Simulation summary

Sc₃As₂Se in P6₃/mmc, hexagonal by PET-OMat-S (machine-learned potential) -> C44 62.83 GPa, Poisson's ratio (Voigt–Reuss–Hill average) 0.236, polycrystalline P-wave velocity 5.532 km/s, transverse elastic wave velocity in the polycrystal 3.254 km/s, elastic Debye temperature θD 390.4 K
Sr₂Cu₂CdO₂Se₂ in I4/mmm, tetragonal, in the Sr₂Cu₂ZnO₂Se₂ lattice by DFT (PBEsol) -> average nearest-neighbor distance 2.351 angstrom, mean distance d_avg of the 4 nearest atoms from the Cd site 2.019 angstrom
ZnSiBiSb in I2₁2₁2₁, orthorhombic by MACE-MPA-0 (machine-learned potential) -> shear modulus (VRH average) 15.08 GPa, VRH Young's modulus 40.88 GPa, Poisson's ratio (Voigt–Reuss–Hill average) 0.355, polycrystalline P-wave velocity 3.366 km/s, transverse elastic wave velocity in the polycrystal 1.595 km/s, elastic Debye temperature θD 172.5 K
In2Ti2Al3Sb7 in R3m by hybrid DFT (HSE06) -> computed band gap 0.00 eV
ZrTi₅AlP₂ in Amm2, orthorhombic by DFT (r2SCAN) -> ΔEf -0.76 eV atom⁻¹
ordered In₀.₅Al₀.₅P₀.₅As₀.₅ in P3m1, trigonal, uniaxially strained by -1.5% along [11̄00] by DFT (r2SCAN) -> harmonic average of the effective mass of holes over crystal directions 0.240 m₀, E_strained − E_unstrained 1.744 meV per atom, uniaxial tensile stress (negative in compression) -1.524 GPa
BaGeAs₂O₈ in C2/m, monoclinic by LAK -> computed band gap 3.75 eV
MnNiGe in P63/mmc, spins parallel by MVS -> total magnetic moment per atom 1.20 μ_B/atom
ordered Cd₀.₂Hg₀.₆Mg₀.₂Te in R3m, rhombohedral, at p = 1.5 GPa by PBEsol+D3(BJ) -> mean atomic volume 32.8 Å3/atom
BiS₂ in C2/m, monoclinic by hybrid DFT (HSE06) -> computed band gap 1.85 eV [measured: optical gap 1.1 eV (at an unstated temperature, by UV-Vis-NIR spectroscopy)]
GeO in P6₃mc, hexagonal by hybrid DFT (HSE06) -> computed band gap 2.10 eV
ordered MgS₀.₂₅Se₀.₅Te₀.₂₅ in C222, orthorhombic, +1.6% uniaxial deformation along [001], cell otherwise fixed by TASK -> computed band gap 4.36 eV
TaS2 in R-3m, at 2 GPa by vdW-DF-cx -> DOS within ~0.2 eV of EF 0.479 states/eV per atom, average Fermi velocity 5.450 10⁵ m/s
ordered GeSe₀.₂₅Te₀.₇₅ in Pm, monoclinic, uniaxially strained by +0.8% along [100] by DFT (LDA) -> E_strained − E_unstrained 0.165 meV per atom, uniaxial tensile stress (negative in compression) 0.399 GPa
SnZnTe₂ in P3m1, trigonal by PET-MAD-S 1.6+D3(BJ) (machine-learned potential) -> shear modulus (VRH average) 13.57 GPa, VRH Young's modulus 34.43 GPa, C11 62.74 GPa, C12 22.91 GPa, C13 10.07 GPa, C33 30.42 GPa
Hg₂SiTe₄ in Aem2, orthorhombic by TM (remark: doubtful: it includes the strain energy of another functional's geometry) -> relative energy E_rel (reference: I4̄ ordering) 61.35 meV per atom